{"formula": "TaMo3CN3", "sg": "#156", "xc": "GGA-PBE", "unit cell dimension a [Å]": 2.893, "unit cell dimension c [Å]": 11.49, "mass density [g/cm^3]": 10.42, "mean nearest-neighbor separation [Å]": 2.179, "avg. distance from Mo to its 6 NNs [Å]": 2.182}
{"formula": "Mg2Cd2ZnHgTe6", "sg": "#5", "xc": "r²SCAN", "unit cell dimension a [Å]": 6.457, "b-axis lattice constant [Å]": 19.32, "unit cell dimension c [Å]": 6.460}
{"formula": "SrIn2", "sg": "#63", "case": "Ca_Sr, 1 out of 8", "xc": "GGA-PBE", "unit cell dimension a [Å]": 5.077, "b-axis lattice constant [Å]": 8.796, "unit cell dimension c [Å]": 8.086, "average of the 14 shortest interatomic distances from the doping site [Å]": 3.618, "relative change in volume per atom [%]": -1.096}
{"formula": "VWSi4", "sg": "#65", "xc": "GGA-PBEsol", "unit cell dimension a [Å]": 4.484, "b-axis lattice constant [Å]": 7.803, "unit cell dimension c [Å]": 4.478, "mass density [g/cm^3]": 7.358, "mean nearest-neighbor separation [Å]": 2.570, "shortest interatomic distance [Å]": 2.550}
{"formula": "PbRu3O8", "sg": "#65", "xc": "GGA-PBE", "unit cell dimension a [Å]": 6.570, "b-axis lattice constant [Å]": 6.687, "unit cell dimension c [Å]": 6.407}
{"formula": "In2GaN3", "sg": "#156", "case": "Cd_In (site 1 of 4), 25% Cd substitution", "xc": "GGA-PBE", "unit cell dimension a [Å]": 3.440, "unit cell dimension c [Å]": 17.22, "average of the 4 shortest interatomic distances from the doping site [Å]": 2.222, "relative change in volume per atom [%]": 0.373}
{"formula": "phenacite-type germanium nitride", "expt.": "a = 8.038, c = 3.074 Å (powder); Ge3N4 (phase not stated): density = 5.25 g/cm³ (300 K)", "xc": "r²SCAN", "unit cell dimension a [Å]": 8.044, "unit cell dimension c [Å]": 3.080, "mass density [g/cm^3]": 5.271, "mean nearest-neighbor separation [Å]": 1.834, "avg. distance from Ge to its 4 NNs [Å]": 1.837}
{"formula": "LiNbO3-type lithium tantalate", "expt.": "a = 5.154, c = 13.781 Å (single crystal, 298 K, congruent composition), density = 7.45 g/cm³ (trigonal, single crystal, 298 K)", "xc": "GGA-PBE", "unit cell dimension a [Å]": 5.193, "unit cell dimension c [Å]": 13.93, "mass density [g/cm^3]": 7.226, "mean nearest-neighbor separation [Å]": 1.956, "shortest interatomic distance [Å]": 1.929}
{"formula": "Bi2InSbTe6", "case": "Pb_Bi (site 1 of 2) in a sheet, 1 out of 4", "xc": "r²SCAN", "unit cell dimension a [Å]": 4.343, "b-axis lattice constant [Å]": 7.583, "thickness d from the bottommost to the topmost atom [Å]": 7.380, "average of the 6 shortest interatomic distances from the doping site [Å]": 3.174, "areal strain based on area per atom [%]": 0.454}
{"formula": "Mg2Cd6S3Se5", "sg": "Cm", "xc": "GGA-PBE", "unit cell dimension a [Å]": 28.78, "b-axis lattice constant [Å]": 4.285, "unit cell dimension c [Å]": 7.422, "mass density [g/cm^3]": 4.559, "mean nearest-neighbor separation [Å]": 2.578, "interaxial angle β in the conventional cell [deg]": 104.9}
{"formula": "SnGe", "sg": "#156", "case": "Sc_Sn (site 1 of 4), 25% Sc substitution", "xc": "r²SCAN", "unit cell dimension a [Å]": 4.272, "unit cell dimension c [Å]": 14.72, "average of the 4 shortest interatomic distances from the doping site [Å]": 2.693, "relative change in volume per atom [%]": 0.656}
{"formula": "Ge5SiN8", "sg": "#166", "case": "C_N (next to 4 Ge), 1 out of 16", "xc": "GGA-PBE", "unit cell dimension a [Å]": 5.818, "unit cell dimension c [Å]": 14.36, "average of the 4 shortest interatomic distances from the doping site [Å]": 1.978, "relative change in volume per atom [%]": 0.956}
{"formula": "Cd3GeS4", "sg": "R3m", "xc": "GGA-PBEsol", "unit cell dimension a [Å]": 7.607, "unit cell dimension c [Å]": 9.403}
{"formula": "PbNi3SnS2", "sg": "R-3m", "case": "Ga substituting for Pb, 1 in 4", "xc": "GGA-PBE", "unit cell dimension a [Å]": 5.518, "unit cell dimension c [Å]": 13.66, "average of the 6 shortest interatomic distances from the doping site [Å]": 2.612, "relative change in volume per atom [%]": -2.686}
{"formula": "w-boron nitride", "sg": "#186", "expt.": "a = 2.55, c = 4.213 Å (w-BN, 298 K, X-ray structural analysis), density = 3.48 g/cm³ (wurtzite, 300 K)", "xc": "GGA-PBE", "unit cell dimension a [Å]": 2.555, "unit cell dimension c [Å]": 4.225, "mass density [g/cm^3]": 3.450, "mean nearest-neighbor separation [Å]": 1.568, "shortest interatomic distance [Å]": 1.568}
{"formula": "Ga2LuInO6", "sg": "#146", "xc": "GGA-PBEsol", "unit cell dimension a [Å]": 5.384, "unit cell dimension c [Å]": 13.96, "mass density [g/cm^3]": 7.467, "mean nearest-neighbor separation [Å]": 2.009, "avg. distance from Lu to its 6 NNs [Å]": 2.251, "avg. distance from In to its 6 NNs [Å]": 2.173}
{"formula": "Fe6Co5Ni", "sg": "#47", "xc": "GGA-PBE", "unit cell dimension a [Å]": 2.855, "b-axis lattice constant [Å]": 5.692, "unit cell dimension c [Å]": 8.507}
{"formula": "Li2SeO4 (lithium selenate)", "sg": "#63", "xc": "GGA-PBEsol", "unit cell dimension a [Å]": 5.716, "b-axis lattice constant [Å]": 8.551, "unit cell dimension c [Å]": 6.220, "mass density [g/cm^3]": 3.427, "mean nearest-neighbor separation [Å]": 1.760, "avg. distance from Se to its 4 NNs [Å]": 1.667}
{"formula": "Pt5ZnP", "sg": "#123", "case": "Se_P, 1 out of 4", "xc": "GGA-PBE", "unit cell dimension a [Å]": 3.942, "unit cell dimension c [Å]": 7.017, "average of the 8 shortest interatomic distances from the doping site [Å]": 2.532, "relative change in volume per atom [%]": 1.543}
{"formula": "In2Ga3Al3N8", "sg": "#6", "case": "Mn_Al (site 2 of 3), 1 out of 6", "xc": "GGA-PBEsol", "unit cell dimension a [Å]": 7.635, "b-axis lattice constant [Å]": 3.250, "unit cell dimension c [Å]": 7.779, "average of the 4 shortest interatomic distances from the doping site [Å]": 1.984, "relative change in volume per atom [%]": 0.549}
{"formula": "PtCu4Al2", "sg": "#160", "xc": "GGA-PBEsol", "unit cell dimension a [Å]": 2.698, "unit cell dimension c [Å]": 43.52}
{"formula": "SnSSe", "sg": "#11", "case": "Sb_Se, 1 out of 8", "xc": "r2SCAN+D3(BJ)", "unit cell dimension a [Å]": 5.896, "b-axis lattice constant [Å]": 3.801, "unit cell dimension c [Å]": 6.549, "average of the 3 shortest interatomic distances from the doping site [Å]": 2.904, "relative change in volume per atom [%]": -1.039}
{"formula": "InGaN2", "sg": "P3m1", "xc": "GGA-PBE", "unit cell dimension a [Å]": 3.398, "unit cell dimension c [Å]": 5.561}
{"formula": "Mo3B2", "sg": "#127", "expt.": "a = 6, c = 3.15 Å (U3Si2 type)", "xc": "r²SCAN", "unit cell dimension a [Å]": 6.009, "unit cell dimension c [Å]": 3.147}